First-principles data

compound; symmetry; case; functional; remark; result; experiment
TiNbS₄; -; 2D slab; RPBE; -; magnetic moment per atom 0.16 Bohr magnetons per atom; -
ordered Ta₀.₂₅Nb₀.₇₅C; P3m1; on the lattice of TaNb3N4; PBE; -; "mean NN distance 2.053 Å; mean distance d_avg of the 4 nearest atoms from the C site 2.064 Å"; -
AlRbO₂; Fd3̄m; +3% biaxial strain in the (110) plane; HSE06@PBE; -; computed electronic band gap 4.64 eV; -
Nb₄Ta₃N₇; C2/m; -; LDA; -; formation enthalpy -1.60 eV atom⁻¹; -
HgK₂As; P6₃/mmc; -; PBE+D4; -; mean density of states in a window of roughly ±0.2 eV centred on EF 0.668 states/eV per atom; -
Sc3Y2Al3N8; Cm; -2.4% biaxial strain in the (010) plane; GLLB-SC; -; computed minimum direct energy gap 2.424 eV; -
NiScLuO₄; I4mm; -; MACE-MPA-0 (machine-learned potential); without LO-TO splitting; top zone-centre optical mode 795 cm^-1; -
Si₅C₃Ge₂; R3m; -; PBEsol; -; mean density of states in a window of roughly ±0.2 eV centred on EF 0.234 states/eV per atom; -
AlGa₂As₃; P3m1; -0.75% biaxial strain in the (0001) plane; rSCAN; -; effective mass of electrons 0.08 m_0; -
NaAgCrO3; Fddd; -; r²SCAN; -; magnetic moment per atom 0.00 Bohr magnetons per atom; -
AlBN₂; P3m1; -; PBEsol; -; atomic volume 8.2 Å3/atom; -
Si7Ge; P-43m; -; PBE; -; computed electronic band gap 0.42 eV; -
gamma'-MoC; -; on the lattice of MoN; r²SCAN; doubtful; DOS at the Fermi level 0.318 states/eV per atom; -
TaWS4; P-6m2; -; PBE; -; mean density of states in a window of roughly ±0.2 eV centred on EF 0.403 states/eV per atom; -
WBaO₄; I4₁/a; at 6 GPa; r²SCAN; -; atomic volume 15.5 Å3/atom; -
Mo2FeB2; P4/mbm; +1% uniaxial strain along [100]; PBEsol; -; atomic volume 10.3 Å3/atom; unstrained Mo2FeB2 (P4/mbm): volume 10.60 Å³/atom (diffraction)
CuSbCl₄; P2/m; on the lattice of CuSbBr4; HSE06; -; computed electronic band gap 1.16 eV; -
Ti₄LaBa₂NaO₁₂; P4/mmm; -; PBE; -; "theoretical density 5.475 g/cm3; mean NN distance 2.128 Å; lattice parameter a 5.605 Å; c-axis length 7.918 Å; mean radius of the first coordination shell around the barium site 2.998 Å"; -
TiSiO₄; P6₃mc; -; PBE; -; lowest optical-branch frequency at the BZ center (negative for an imaginary mode) -39.05 cm^-1; -
BaZrP2O8; P-3m1; -; PBEsol; -; "Voigt–Reuss–Hill shear modulus 41.23 GPa; Young's modulus E in the Hill approximation 103.4 GPa; elastic modulus C11 161.6 GPa; elastic modulus C12 75.70 GPa; elastic modulus C13 31.85 GPa"; -
Ni₃Pt₃GeSi₂; Pm; -; PBEsol; -; "theoretical density 12.64 g/cm3; mean NN distance 2.342 Å; lattice parameter a 6.186 Å; unit-cell parameter b 3.474 Å; c-axis length 6.231 Å; lattice parameter β (conventional cell) 119.1 deg"; -
GaY₂N₃; Cm; -; PET-OMAD-S (machine-learned potential); -; K0 129 GPa; -
Sn₃TiO₈; Immm; -; PBE; without LO-TO splitting; top zone-centre optical mode 717 cm^-1; -
Ni₅Sc; P6/mmm; -1.2% biaxial strain in the (10-10) plane; PBE; -; "mean density of states in a window of roughly ±0.2 eV centred on EF 0.999 states/eV per atom; electron spin polarization in an energy window around EF -25.98 %; maximum spin magnetic moment on a single atom 0.358 μB; strain energy per atom 3.767 meV atom⁻¹; average in-plane stress (σxx + σyy)/2 (tensile > 0) -3.745 GPa"; -
Ga₄ScYN₆; Cm; -0.8% biaxial strain in the (100) plane; PET-OMAD-S (machine-learned potential); -; atomic volume 12.6 Å3/atom; -
CuPt-ordered In₀.₅Ga₀.₅As; R3m; +1.6% biaxial strain in the (0001) plane; PBE; -; "strain energy per atom 4.564 meV atom⁻¹; average in-plane stress (σxx + σyy)/2 (tensile > 0) 1.725 GPa"; -
NbCrO₄; Cmcm; -; SCAN; "not the ground state; doubtful"; hole eff. mass (directional harmonic avg.) 2.426 m_0; -
TaNbO5; Pm; +1.2% biaxial strain in the (001) plane; PET-OMAD-S (machine-learned potential); -; atomic volume 14.0 Å3/atom; -
rhombohedral MoS₂; -; +2.25% shear strain between [0001] and [11-20]; GFN1-xTB (tight binding); doubtful: it relaxed to a cell whose proportions differ from the given one's by over 8%; "hole eff. mass (directional harmonic avg.) 0.990 m_0; strain energy per atom 0.252 meV atom⁻¹; shear stress component 0.194 GPa"; unstrained MoS2 (2H, P63/mmc): hole mass 0.8 m_e (in the basal plane, 20 K, ARPES)
NiPS3; C2/m; +1.2% uniaxial strain along [010]; PBE+D3(BJ); not the ground state; computed electronic band gap 0.00 eV; unstrained NiPS3 (monoclinic layered, C2/m): band gap 1.8 eV (single crystal, spectroscopic ellipsometry)
Nb₂O₅; C2/m; -; PBEsol; without LO-TO splitting; top zone-centre optical mode 956 cm^-1; Nb2O5 (H, P2/m): highest zone-centre phonon 995 cm⁻¹ (298 K)
FeInSeTe; P3m1; -; rev-vdW-DF2; -; atomic volume 25.5 Å3/atom; -